When Al2 In1 Sb4 Sc1 in P3m1, #156 (superlattice with a 1 + 1 repeat) is calculated with MS0, the density of states within about 0.4 eV of the Fermi level is 0.302 states/eV per atom.
When full-Heusler FeCo2Si is calculated with GGA-PBEsol, the density of states within about 0.4 eV of the Fermi level is 1.155 states/eV per atom, the spin polarisation near the Fermi level is -67.68 %, the largest spin moment on one atom is 2.666 μB, the magnetocrystalline anisotropy (positive for an easy axis) is 0.000 meV/atom, the magnetocrystalline anisotropy per volume (positive for an easy axis) is 0.000 MJ/m³ and the orbital moment of the most magnetic element is 0.067 μB. As measured, it has an ordered moment of 2.6 μB (L2_1 full Heusler, for Fe, 300 K, XMCD at L2).
We ran GGA-PBEsol on Cu1 In1 Pd1 Zr1 in P4_2/mmc, #131 and found that its density of states within about 0.4 eV of the Fermi level is 0.432 states/eV per atom.
When Co1 In2 in P4/mmm, #123 is calculated with LDA, the density of states within about 0.4 eV of the Fermi level is 0.685 states/eV per atom.
We ran r²SCAN on Ge1 Si1 Ta1 V2 Zr1 in P4mm, #99 (superlattice with a 1 + 1 repeat) and found that its density of states within about 0.4 eV of the Fermi level is 0.436 states/eV per atom.
We ran GGA-PBEsol on Co1 Fe2 Ni4 Pd1 in Pmma, #51 (superlattice with a 2 + 2 repeat) and found that its density of states within about 0.4 eV of the Fermi level is 0.814 states/eV per atom, its spin polarisation near the Fermi level is -56.89 %, its largest spin moment on one atom is 2.901 μB, its magnetocrystalline anisotropy (positive for an easy axis) is 0.013 meV/atom, its magnetocrystalline anisotropy per volume (positive for an easy axis) is 0.187 MJ/m³ and its orbital moment of the most magnetic element is 0.054 μB.
We ran GGA-PBEsol on Mn2Co2SiGe in P-3m1 (2 + 2 superlattice) and found that its density of states within about 0.4 eV of the Fermi level is 0.798 states/eV per atom, its spin polarisation near the Fermi level is -15.02 %, its largest spin moment on one atom is 2.412 μB, its magnetocrystalline anisotropy (positive for an easy axis) is -0.026 meV/atom, its magnetocrystalline anisotropy per volume (positive for an easy axis) is -0.373 MJ/m³ and its orbital moment of the most magnetic element is 0.013 μB.
When Ir3 Si2 in P-3m1, #164 is calculated with GGA-PBEsol, the density of states within about 0.4 eV of the Fermi level is 0.218 states/eV per atom.
When S1 Sc4 Se1 Zn2 in Amm2, #38 (superlattice with a 1 + 1 repeat) is calculated with GGA-PBEsol, the density of states within about 0.4 eV of the Fermi level is 0.642 states/eV per atom.
We ran SCAN+rVV10 on Cu3 Li1 in Pm-3m, #221 and found that its density of states within about 0.4 eV of the Fermi level is 0.281 states/eV per atom.
When TiCoPdIn in P4/nmm is calculated with r²SCAN, the density of states within about 0.4 eV of the Fermi level is 0.564 states/eV per atom, the spin polarisation near the Fermi level is 8.04 % and the largest spin moment on one atom is 1.163 μB.
We ran rSCAN on PbSiGe6C2 in Imm2 (1 + 1 superlattice) (remark: doubtful) and found that its density of states within about 0.4 eV of the Fermi level is 0.231 states/eV per atom.
When In1 Sn1 in P-3m1, #164 (superlattice with a 4 + 4 repeat) is calculated with GGA-PBEsol, the density of states within about 0.4 eV of the Fermi level is 0.522 states/eV per atom.
We ran LDA (VWN) on Al3 Cu1 Pt1 Ru1 in Cmmm, #65 (superlattice with a 1 + 1 repeat) and found that its density of states within about 0.4 eV of the Fermi level is 0.372 states/eV per atom.
When Nb1 S4 Ta1 in P-3m1, #164 (superlattice with a 1 + 1 repeat) is calculated with MN15-L, the density of states within about 0.4 eV of the Fermi level is 0.482 states/eV per atom.
We ran r²SCAN on Hf2 Rh1 Ru1 in P4/mmm, #123 (superlattice with a 2 + 2 repeat) and found that its density of states within about 0.4 eV of the Fermi level is 0.627 states/eV per atom.